Calculated properties

r²SCAN+rVV10 gives In3Ga3WO12 (R3) (-2% biaxial strain in the (0001) plane) a mean atomic volume of 11.0 Å³/atom. r²SCAN gives ordered Sn0.5Ge0.25Si0.25 (#25) a DOS within ~0.2 eV of EF of 0.035 states/eV per atom. PBE+U predicts that Ba2NdFe3O8 (#123) has an a of 3.986 Å and a c lattice constant of 12.06 Å. Measurements on Ag (Fm-3m) at ambient pressure find a plasma energy of 8.9 eV (Drude fit to optical data). PBEsol predicts that silver (#225) (at 1.5 GPa) has a DOS within ~0.2 eV of EF of 0.261 states/eV per atom, an average electron speed at the Fermi level of 14.22 10⁵ m/s, a directionally averaged bare plasma frequency of 9.255 eV and a (ρλ)_avg over directions of 8.277 10⁻¹⁶ Ω m².